Simulation summary

Task: estimate the PBE+D3 result for BiBr6Cs2Li [Fm-3m] (uniaxial strain ∥ [111]: -1%).
Answer: average volume per atom 35.4 A^3/atom

In experiments on unstrained PbSnO3 (Fd-3m), the band gap is 2.8 eV (powder, UV-vis diffuse reflectance).
Task: estimate the r²SCAN result for lead metastannate (PbSnO3) [Amm2] (uniaxially strained by -3% along [001], zero transverse strain).
Answer: calculated E_g^dir 2.909 eV